Computed values

| Formula | Space group | Case | expt. | Theory | Remark | Result |
|---|---|---|---|---|---|---|
| Hf2NbCN2 | I4mm | Ti substituting for Hf (next to 4 C and 2 N), 1 in 10 | - | optB88-vdW | - | electronic density of states near the Fermi level (within about 0.4 eV) 0.319 states/eV per atom |
| NiSnBi | - | (11-20) film, with a thickness of about 8 Å, orientation given in the ordered crystal's own axes | - | PBEsol | - | WF 4.38 eV |
| monoclinic Y2SiMoO8 | C2 | neutral Mo self-interstitial, 24-site supercell | - | HSE06 | doubtful: the cells may be in different spin or electronic states, so their differences needn't come from the stated change | calculated largest spacing between adjacent energy levels near the Fermi level 1.539 eV |
| tetragonal PtCuAl6 | P4/mmm | Al-site In (site 1 of 3), substitution level 1/24 | - | r2SCAN | - | electronic density of states near the Fermi level (within about 0.4 eV) 0.339 states/eV per atom |
| Cs2TlAs | P21/m | - | - | HSE06 | - | calculated VBM–CBM gap 0.39 eV |
| WC-type RuB | - | - | a = 2.851, c = 2.855 Å (experimental value quoted from the source's ref. 10) | r2SCAN | - | lattice constant a 2.861 Å; unit cell dimension c 2.846 Å |
| TaCoNi2 | - | (100) film, with a thickness of about 7 Å | - | HSE06 | - | WF 4.43 eV |
| orthorhombic Mg7Pt2Au2 | Imm2 | Mg-site Li (next to 1 Au, 8 Mg and 3 Pt), 4.76% Li substitution | - | HSE12 | - | electronic density of states near the Fermi level (within about 0.4 eV) 0.261 states/eV per atom |
| Hf4ZrC2N3 | C2/m | (100) surface, 9.3 Å film | - | TM | - | WF 3.86 eV |
| tetragonal HfV2WN2 | P4mm | N-site P (next to 4 Hf, 1 V and 1 W), 25% P substitution | - | PBEsol+DMFT | - | maximum PM-phase persistent d-shell moment 0.347 μB; maximum short-time (τ = 0) d-shell moment 1.885 μB |
| (100)-oriented tetragonal Ba2CuGe2O7 surface | P-42_1m | 8.5 Å thin film | - | SOGGA | doubtful: it includes the strain energy of another functional's geometry | surface energy 1.38 J/m2 |
| TiRhCu | I4mm | (110) surface, 6.7 Å film | - | r²SCAN+SOC | doubtful: it includes the strain energy of another functional's geometry | surface energy 1.94 J/m2 |
| tetragonal AgSn4 | P4/nbm | - | - | PET-MAD-S 1.6 (machine-learned potential) | - | stiffness matrix element C44 11.38 GPa; ν (Hill average) 0.404; longitudinal sound speed in the polycrystalline material 2.906 km s⁻¹; polycrystalline shear wave velocity 1.168 km s⁻¹; θD from the mean sound velocity 133.4 K |
| tetragonal La2FeZnC | P4/mmm | Zn-site Ni, substitution level 1/6 | - | HISS | doubtful: the cells may be in different spin or electronic states, so their differences needn't come from the stated change | electronic density of states near the Fermi level (within about 0.4 eV) 0.510 states/eV per atom |
| YPd6Zn5 | - | (010) film, thickness ≈ 12 Å, indexed as {110} in the underlying tetragonal cell, Pt substituted for the outermost Pd | - | PBEsol | - | average nearest-neighbor distance 2.637 Å; vertical distance between the top and bottom atoms 10.76 Å; nearest-neighbour distance from a substitution site to the rest of the slab 2.591 Å |
| In3Al2N3As2 | Cm | neutral N vacancy (site 2 of 3), 30-atom cell | - | HSE06 | - | electronic density of states near the Fermi level (within about 0.4 eV) 0.154 states/eV per atom |
| Ag4GaSn | C2/m | - | - | LDA | - | electronic density of states near the Fermi level (within about 0.4 eV) 0.292 states/eV per atom |
| ZrPtSi | P-62m | (10-10) surface, 3.8 Å film | - | N12 | doubtful: it includes the strain energy of another functional's geometry | surface energy 2.41 J/m2 |
| monoclinic Rh4Co | C2/m | - | - | PBEsol | - | electronic density of states near the Fermi level (within about 0.2 eV) 1.345 states/eV per atom; spin polarization near the Fermi level -2.73 %; largest atomic spin magnetic moment 1.583 μB |
| trigonal Zn3S2Se | P3m1 | Se-site Bi, substitution level 1/4 | - | r²SCAN+rVV10 | doubtful: the moment doesn't fit the electron count, so bands are partly filled on this k-mesh | total spin moment ms of the cell 0.567 μB; largest atomic spin magnetic moment 0.179 μB |
| trigonal Rb2GeF6 | - | - | volume = 15.61 Å³/atom (diffraction) | PBEsol | - | volume per atom 15.7 Å3/atom |
| triclinic Ca10LiIn | P-1 | - | - | r2SCAN | - | mixing energy relative to Ca5In and Ca5Li in the C2/m structure -1.872 meV atom⁻¹ |
| K3NiO2 | P42/mnm | (100) surface, 6.0 Å film | - | PBEsol | - | electronic density of states near the Fermi level (within about 0.2 eV) 1.026 states/eV per atom; spin polarization near the Fermi level -88.10 %; largest atomic spin magnetic moment 0.770 μB |
| V3Si5Ge | C2 | - | - | r2SCAN | - | formation energy per atom -0.39 eV atom⁻¹ |
| (100)-oriented tetragonal Sr2ZnWO6 surface | I4/m | 8.3 Å thin film | - | LDA | - | conduction band minimum below the vacuum level 3.06 eV |
| (11-20)-oriented hexagonal LaNiSb surface | P6_3/mmc | 10.9 Å thin film | - | r2SCAN | - | electronic density of states near the Fermi level (within about 0.2 eV) 0.206 states/eV per atom |
| orthorhombic Ru3Co5 | Cmm2 | neutral Co vacancy defect (next to 6 Co and 6 Ru), 32-site supercell | - | r²SCAN+rVV10 | - | electronic density of states near the Fermi level (within about 0.4 eV) 1.092 states/eV per atom; spin polarization near the Fermi level -15.78 %; total spin moment ms of the cell 34.53 μB; largest atomic spin magnetic moment 1.964 μB |
| monoclinic HgC4N2H4Br2 | C2/m | neutral N vacancy defect, 26-site supercell | - | mTASK | - | total spin moment ms of the cell 1 μB; largest atomic spin magnetic moment 0.298 μB |
| tetragonal ZrCo2BSi | I4mm | - | - | PBEsol | - | electronic density of states near the Fermi level (within about 0.4 eV) 0.539 states/eV per atom |
| (001)-oriented tetragonal MgRh4Ge6 surface | I-42m | 9.0 Å thin film | - | rev-vdW-DF2 | - | WF 4.97 eV |
| Sr2BeP2 | Cmc21 | neutral Be interstitial, 30-atom cell, from the pure elements | - | PET-OMat-S (machine-learned potential) | - | energy of formation 1.15 eV |
| tetragonal CaMg2Y3 | P4/mmm | - | - | PBEsol | - | bulk modulus B 34 GPa |